Computed values

Bi2O2Se (bismuth oxyselenide) (No. 139), 3 GPa
functional: r²SCAN+D3(BJ)
mean electron mass: 0.18 electron masses
experimental value: Bi2O2Se (I4/mmm) at ambient pressure: electron mass 0.37 m_e (along c)

SnGe5Te6 (No. 6)
functional: DFT (PBEsol)
remark: doubtful: the gap is so narrow that the bands may be inverted
mean electron mass: 0.19 electron masses

K2CuSb (No. 63), -2% isotropic strain within the (001) plane
functional: TASK
mean electron mass: 0.52 electron masses

Ag2LiScCl6 (No. 225), 4.5 GPa
functional: DFT (r2SCAN)
mean electron mass: 0.36 electron masses

Si2C3 (No. 119), uniaxial strain ∥ [001]: +2.4%
functional: DFT (PBEsol)
mean electron mass: 0.37 electron masses

BaMgS2 (R-3m)
functional: PW91
mean electron mass: 0.45 electron masses

AlIn3O6 (No. 146)
functional: DFT (PBE)
mean electron mass: 0.19 electron masses

InScZnO4 (No. 160), uniaxial strain ∥ [11-20]: -2%
functional: DFT (PBEsol)
mean electron mass: 0.26 electron masses

CdZn3Se2Te2 (No. 6)
functional: DFT (LDA)
mean electron mass: 0.07 electron masses

MgZn3O4 (No. 156), -3.6% isotropic strain within the (11-20) plane
functional: AM05
mean electron mass: 0.22 electron masses

Mg2Cd3Te5 (No. 160), uniaxial strain ∥ [0001]: -2%
functional: DFT (PBEsol)
mean electron mass: 0.10 electron masses

ZrTi2GeO8 (P2), -1.5% uniaxial strain along [010]
functional: DFT (LDA)
mean electron mass: 0.92 electron masses

Cd3ZnSe4 (No. 4), uniaxial strain ∥ [001]: +0.5%
functional: DFT (r2SCAN)
mean electron mass: 0.10 electron masses

ScTaO4 (scandium tantalate) (No. 30)
functional: r²SCAN+rVV10
mean electron mass: 1.43 electron masses

Li4ZrTiSi2O10 (No. 99), -1.2% isotropic strain within the (001) plane
functional: RPBE
mean electron mass: 1.97 electron masses

LaScTa2O8 (No. 3)
functional: DFT (r2SCAN)
mean electron mass: 2.37 electron masses

Sc2PbS4 (No. 62), +2.4% isotropic strain within the (001) plane
functional: DFT (PBEsol)
mean electron mass: 0.64 electron masses

MgTiO3 (magnesium titanate) (No. 160)
functional: DFT (PBEsol)
mean electron mass: 0.43 electron masses

Mo2SSe2Te (No. 11), +2.4% biaxial strain parallel to (001), zero out-of-plane strain
functional: LAK
mean electron mass: 0.71 electron masses

BaAl2ZrO6 (No. 11), in the BaAl2TiO6 lattice
functional: DFT (PBE)
mean electron mass: 0.63 electron masses

InS (indium monosulfide), two-dimensional (2D) nanosheet, under an in-plane biaxial strain of -1%
functional: DFT (r2SCAN)
mean electron mass: 0.38 electron masses

NaReO4 (sodium perrhenate) (No. 141)
functional: DFT (PBEsol)
mean electron mass: 3.04 electron masses

orthorhombic cesium lead bromide (No. 62), uniaxial strain ∥ [100]: +2%
functional: DFT (PBEsol)
remark: doubtful: the result may have an error that comes from the set-up or the analysis
mean electron mass: 0.67 electron masses

Cs3MgCl5 (No. 140)
functional: DFT (PBE)
mean electron mass: 0.42 electron masses

ScGa2AlO6 (No. 8), +4.5% isotropic strain within the (001) plane
functional: DFT (LDA)
mean electron mass: 0.34 electron masses

Sn2GeSiO8 (No. 35), -2.4% isotropic strain within the (010) plane
functional: DFT (PBEsol)
mean electron mass: 0.26 electron masses

YScGa6N8 (No. 12)
functional: r²SCAN+D3(BJ)-ATM
remark: doubtful: the gap is so narrow that the bands may be inverted
mean electron mass: 0.19 electron masses

anatase titanium dioxide, -2% isotropic strain within the (110) plane
functional: LDA (VWN)
mean electron mass: 0.53 electron masses
experimental value: unstrained TiO2 (anatase, I41/amd): electron mass 1 m_e (approximate)

MnTiO3 (manganese titanate) (No. 74)
functional: DFT (PBE)
remark: not the ground state
mean electron mass: 0.85 electron masses

Mg2GeSiN4 (No. 7), +3.6% [100] uniaxial strain, lateral dimensions fixed
functional: DFT (PBE)
mean electron mass: 0.28 electron masses

AlPN2 (No. 12)
functional: DFT (LDA)
mean electron mass: 0.57 electron masses

chalcostibite copper antimony disulfide
functional: PBE+D3(BJ)
remark: doubtful
mean electron mass: 0.64 electron masses